First-principles data

LaYAl2O6 (Imm2) by r2SCAN meta-GGA => volume 11 Å³ per atom
LiAu(IO3)4 (C2) by r2SCAN meta-GGA => volume 16 Å³ per atom
rhombohedral NaAsF6 by r2SCAN meta-GGA => volume 14 Å³ per atom
CuTmTe2 (P3m1) by r2SCAN+rVV10 => volume 27 Å³ per atom
ZrAu2K2Te4 (C2/m) by r2SCAN+rVV10 => volume 29 Å³ per atom
NiBeF6 (R-3) by r2SCAN+rVV10 => volume 9 Å³ per atom
ThZn2Ge4O12 (R-3) by HSE06 hybrid DFT => volume 11 Å³ per atom
LuLiTe2 (I41/amd) by r2SCAN+rVV10 => volume 28 Å³ per atom
scheelite-type W2BiNaO8 (I-4) by r2SCAN+rVV10 => volume 13 Å³ per atom
RuNiGe2 (P21) by r2SCAN meta-GGA => volume 13 Å³ per atom
Sn4Ru2Ac2H (Pm), ISPIN = 1 by r2SCAN meta-GGA => volume 24 Å³ per atom
Ga2CdS4 (I-4) by HSE06+D3 => volume 22 Å³ per atom [measured: volume 22.37 Å³/atom (diffraction)]
TiBiO3Cl (C2/m) by r2SCAN+rVV10 => volume 16 Å³ per atom
In3La (Pm-3m) by r2SCAN+rVV10 => volume 27 Å³ per atom
SnLa3B (Pm-3m) by r2SCAN+rVV10 => volume 30 Å³ per atom
OsZrSi (P-62m) by r2SCAN meta-GGA => volume 16 Å³ per atom